Calculated properties

Formula; Symmetry; System; Functional; Remark; Volume [Å³ per atom]; observed
As2Te2Se; R3m; -; PBE+D3(BJ); -; 25.2; -
LuTa3O9 (lutetium tantalum oxide); P21/m; -; PET-OMAD-S (machine-learned potential); -; 12.4; -
orthorhombic magnesium silicon nitride; -; +0.5% (010) biaxial strain; PET-OMAD-S (machine-learned potential); -; 10.7; -
CdZn5O6 (cadmium zinc oxide); P-4m2; -; GGA-PBE; -; 13.1; -
face-centered cubic cobalt metal; -; -; GGA-PBE; -; 10.8; volume = 11.13 Å³/atom (diffraction)
MoPt2-type VPt2; -; +2.4% (100) biaxial strain; PET-OMat-S (machine-learned potential); -; 15.2; unstrained VPt2 (Immm): volume = 14.39 Å³/atom (diffraction)
K3SbS4; Cmc21; +1% biaxial strain in the (001) plane; MACE-MPA-0 (machine-learned potential); -; 31.8; unstrained K3SbS4 (Cmc21): volume = 29.12 Å³/atom (diffraction)
Ba3HfNb2O9; P4/mmm; -; GGA-PBE; -; 14.2; -
ThCr2Si2-type LaNi2As2; -; -; GGA-PBEsol; -; 16.8; -
CaCu5-type lanthanum pentanickel; P6/mmm; P = 16 GPa; LDA; doubtful; 12.2; LaNi5 (P6/mmm) at ambient pressure: volume = 14.46 Å³/atom (diffraction)
diantimony pentoxide; P21/c; +1.6% (100) biaxial strain; GGA-PBEsol; -; 11.8; unstrained Sb2O5 (C2/c): volume = 11.37 Å³/atom (diffraction)
In2Al3NP4; Cm; -2% (010) biaxial strain; MACE-MPA-0 (machine-learned potential); -; 19.6; -
K3Ta2NbO9; P-3m1; -; GGA-PBE; -; 13.1; -
SrPbZrTiO6; F-43m; +1.2% (001) biaxial strain; GGA-PBE; -; 13.6; -
SD-Li2PNO2; -; +3% (010) biaxial strain; GGA-PBEsol; -; 10.0; -
Ag3Cu3Sn2 intermetallic; Pm; +2.4% (001) biaxial strain; r²SCAN; -; 16.7; -
lanthanum copper oxyselenide; P4/nmm; +2% (001) biaxial strain; GGA-PBEsol; -; 17.7; unstrained LaCuOSe (P4/nmm): volume = 18.19 Å³/atom (diffraction)
ordered W0.5Mo0.5SSe; Cm; -0.8% [010] uniaxial strain; PET-MAD-S 1.6+D3(BJ) (machine-learned potential); -; 19.2; -
L12 TiCo3; Pm-3m; -; GGA-PBE; -; 11.7; volume = 11.38 Å³/atom (diffraction)
PtPd3CuAl3 intermetallic; P4mm; -2.4% (100) biaxial strain; SevenNet-0 (machine-learned potential); -; 14.3; -
PbHfO2S; P4/mmm; P = 6 GPa; GGA-PBE; -; 16.9; -
η-AuSn4; Ccce; -0.8% biaxial strain in the (010) plane; GGA-PBE; -; 25.9; unstrained AuSn4 (Aea2): volume = 24.84 Å³/atom (diffraction)
titania (anatase); -; P = 4 GPa; PBEsol+U; -; 11.2; TiO2 (I41/amd) at ambient pressure: volume = 11.36 Å³/atom (diffraction)
wurtzite indium(III) antimonide; -; -; PET-OMat-S+D3(BJ) (machine-learned potential); -; 35.1; InSb (F-43m): volume = 33.85 Å³/atom (diffraction)